Crystal  Space group  Functional  Result  experiment
monoclinic Ca2(PO4)I  P2_1/c, no. 14  r2SCAN  net magnetic moment μ 0.00 Bohr magnetons per atom  -
orthorhombic scandium cobalt antimonide ScCoSb  Pnma, no. 62  r2SCAN  ρ 6.93 g/cc; energy relative to competing phases 98 meV atom⁻¹; cohesive energy (E_coh) 4.42 eV atom⁻¹; DOS(EF) 0.15 per eV per atom  -
tetragonal ThGeTe  I4/mmm, no. 139  r2SCAN+rVV10  B0 82 GPa; rigidity modulus 49 GPa; E 123 GPa  -
orthorhombic SrBrCl  Pnma, no. 62  r2SCAN+U, at the ground state's structure  estimated 5d level depth (EC − E_5d) of divalent europium 0.69 eV  -
ZrO2: monoclinic ZrO2 with 2 H added, structure e1e143  -  r2SCAN  relative energy (starting structure = 0) -1.41 eV  -
Si: silicon with 2 C and 2 O added, structure 5b5c28  -  r2SCAN  relative energy (starting structure = 0) -0.36 eV  -
monoclinic barium lanthanum tantalum oxide Ba2LaTaO6  C2/m, no. 12  r2SCAN  theoretical minimum direct band gap 4.24 eV  -
BaBiO2I  Cmcm  r2SCAN  self-trapped hole (STH) binding energy 0.27 eV; self-trapped hole level depth 0.79 eV  -
cubic intermetallic Ba2Pd (111)  Fm-3m, no. 225  r2SCAN+rVV10  work function 2.43 eV  -
Rh3Pd/Ru(0001), 115 °C, 2000 Pa  -  RPBE  lowest exchange energy Eex with the second layer 0.57 eV; ΔE‡(O + H) 1.21 eV; barrier to reaction between OH and H 0.90 eV  -
rhombohedral SnP2S6  R3, no. 146  HSE06  theoretical band gap 2.03 eV  band gap = 2.3 eV (layered rhombohedral R3, single crystal, UV-Vis-NIR transmission)
orthorhombic strontium scandium selenide SrSc2Se4  Pnma, no. 62  HSE06  theoretical minimum direct band gap 1.80 eV  -
HfO2: the (−111) surface of monoclinic HfO2 with 1 Cl, 1 O and 3 H added, structure a505e9  -  Ours   (PBEsol)  relative energy (starting structure = 0) 0.17 eV  -
trigonal SrBNCl2  P-3m1, no. 164  G0W0@r2SCAN  smallest direct quasiparticle gap from G0W0 on top of r2SCAN 6.79 eV; energy of the minimum direct gap above Eg in r²SCAN-based G₀W₀ 0.78 eV  -
4H-SiC:Al ([Al] = 10^17.9 cm⁻³, growth temperature 2000 °C, anion share 0.8)  -  VASP (PBEsol)  log₁₀ of the hole density in cm⁻³ 17.38; base-10 logarithm of the compensating charge per cubic centimeter 14.41; chemical potential excess over saturation -1.65 eV  -
orthorhombic barium lanthanum nickel carbide BaLaNi2C4  Amm2, no. 38  r2SCAN  volume per atom 14.8 A^3/atom  -